We ran HSE06 hybrid DFT on zinc-blende CdTe in F-43m (+2% biaxial strain in the (111) plane, other dimensions held) and found that its theoretical min. direct gap is 1.331 eV. Experiment gives unstrained CdTe (zinc blende, F-43m) a band gap of 1.5 eV.
We ran MACE-MPA-0 (machine-learned potential) on CoSiN2 in P63/mmc and found that its arithmetic mean of the Voigt and Reuss shear moduli is 51.34 GPa, its modulus of elasticity (Hill average) is 142.8 GPa, its elastic stiffness coefficient c11 is 224.3 GPa, its elastic stiffness coefficient c12 is 158.3 GPa, its elastic stiffness coefficient c13 is 238.5 GPa and its elastic stiffness coefficient c33 is 551.6 GPa.
When NiCuSi₄ in R3̄m is calculated with r2SCAN meta-GGA (remark: without LO-TO splitting), the maximum zone-center phonon frequency (no LO-TO splitting) is 360 cm⁻¹.
When Ca₃Sb₂S₄Te₂ in R3̄m (ε_biax = -1.5% in the (0001) plane) is calculated with rVV10, the total energy per atom referenced to zero strain is 3.613 meV/atom and the average of the two in-plane principal stresses (tension taken as positive) is -1.462 GPa.
When SiGe₃S₄Se₄ in Imm2 is calculated with r²SCAN+D3(BJ), the electron band mass is 0.27 m_0.
We ran HSEsol on Hf2Zr4Ni3Ru3 in I4/mmm and found that its density of states within about 0.4 eV of the Fermi energy is 0.579 states/eV per atom.
When NbGe₂ in Fddd is calculated with PET-OMat-S (machine-learned potential), the cell volume per atom is 16.6 A^3/atom.
We ran rMS-RPBEl on Si₄GeC₃ in P4̄3m (ε_biax = -1.6% in the (001) plane) and found that its density of states within about 0.2 eV of the Fermi energy is 0.132 states/eV per atom, its total energy per atom referenced to zero strain is 6.179 meV/atom and its average of the two in-plane principal stresses (tension taken as positive) is -4.902 GPa.
When Ag₂B₂TeS₂Se in C2 (ε_biax = +2.4% in the (001) plane) is calculated with DFT (PBEsol), the theoretical band gap is 1.02 eV.
We ran PET-MAD-S 1.6 (machine-learned potential) on SnZnNa₂Cl₆ in R3 and found that its cell volume per atom is 24.9 A^3/atom.
When Hf₂PbBaO₆ in Imm2 is calculated with SevenNet-0+D3(BJ) (machine-learned potential), the enthalpy of formation is -3.09 eV/atom.
When NiAs-type MgSe (ε_biax = +0.75% in the (0001) plane) is calculated with AM05, the total energy per atom referenced to zero strain is 1.016 meV/atom and the average of the two in-plane principal stresses (tension taken as positive) is 1.031 GPa.
When Cs3TlF4 in R3m (+1% biaxial strain in the (0001) plane) is calculated with r2SCAN meta-GGA (remark: without LO-TO splitting), the maximum zone-center phonon frequency (no LO-TO splitting) is 215 cm⁻¹.
We ran PET-OMat-S (machine-learned potential) on Sn₃Ta₄Sc₄Ge in I4mm and found that its enthalpy of formation is -0.42 eV/atom.
When SnNiSb in Pmn2₁ is calculated with SevenNet-l3i5 (machine-learned potential) (remark: doubtful: it relaxed to a cell whose proportions differ from the given one's by over 8%; without LO-TO splitting), the maximum zone-center phonon frequency (no LO-TO splitting) is 222 cm⁻¹.
We ran r²SCAN+D3(BJ) on SnHfSe₂Te₂ in P3̄m1 and found that its density of states within about 0.2 eV of the Fermi energy is 0.138 states/eV per atom.
We ran rigid-ion Morse (force field) on Sc₄Ca₃O₉ in R3 and found that its cell volume per atom is 13.0 A^3/atom.
When NiHf₅ in P4/mmm is calculated with DFT (PBEsol), the bulk modulus K is 122 GPa.
We ran HSE06 hybrid DFT on PbSbO₂Br in P2₁/m and found that its theoretical band gap is 3.38 eV. Experiment gives PbSbO2Br (alloy, I4/mmm) a band gap of 2.67 eV (UV/Vis diffuse reflectance).
We ran r2SCAN meta-GGA on MnRb₂Cl₄Br₂ in I4/mmm (remark: without LO-TO splitting) and found that its maximum zone-center phonon frequency (no LO-TO splitting) is 343 cm⁻¹.
When GaAlAuAgSe₄ in I4̄ is calculated with HSE06 hybrid DFT, the enthalpy of formation is -0.59 eV/atom.
When ZrSHCl in R3m is calculated with rVV10, the cell volume per atom is 17.3 A^3/atom.
When AlGaB₃N₅ in R3m is calculated with SevenNet-l3i5 (machine-learned potential), the arithmetic mean of the Voigt and Reuss shear moduli is 123.8 GPa, the modulus of elasticity (Hill average) is 321.6 GPa, the elastic stiffness coefficient c11 is 432.9 GPa, the elastic stiffness coefficient c12 is 232.1 GPa, the elastic stiffness coefficient c13 is 113.2 GPa and the elastic stiffness coefficient c33 is 616.6 GPa.
We ran r2SCAN meta-GGA on CaCu₂GeTe₄ in I4̄2m (ε_biax = -1.6% in the (100) plane) and found that its cell volume per atom is 30.0 A^3/atom.
When CrMo₂W in P4/mmm is calculated with v2-sregTM, the theoretical band gap is 0.00 eV.
We ran HSE06 hybrid DFT on Ga₃InBa in I4̄m2 and found that its frequency of the lowest Γ-point optical mode (negative values denote imaginary frequencies) is 30.27 cm⁻¹.
We ran DFT (PBEsol) on PdRhIn2 in Fm-3m and found that its density of states within about 0.2 eV of the Fermi energy is 0.523 states/eV per atom, its Fermi velocity averaged over the Fermi surface is 6.598 10⁵ m/s, its arithmetic mean of the Voigt and Reuss shear moduli is 28.06 GPa, its modulus of elasticity (Hill average) is 79.42 GPa, its elastic stiffness coefficient c11 is 162.1 GPa and its elastic stiffness coefficient c12 is 153.2 GPa.
We ran PET-OMat-S (machine-learned potential) on HfFeNiSi2 in I-4m2 (-1.6% uniaxial strain along [001]) and found that its cell volume per atom is 13.4 A^3/atom.
We ran HSE06 hybrid DFT on Zn₆CdSnSe₈ in P4̄2m and found that its cell volume per atom is 25.6 A^3/atom.
We ran HSE06 hybrid DFT on Cu₄NbIn in F4̄3m and found that its enthalpy of formation is 0.09 eV/atom.
We ran N12 on ZnGePAs in R3m and found that its density of states within about 0.2 eV of the Fermi energy is 0.054 states/eV per atom.
We ran r²SCAN+SOC on La₂Ge₂S in R3̄m and found that its enthalpy of formation is -1.42 eV/atom.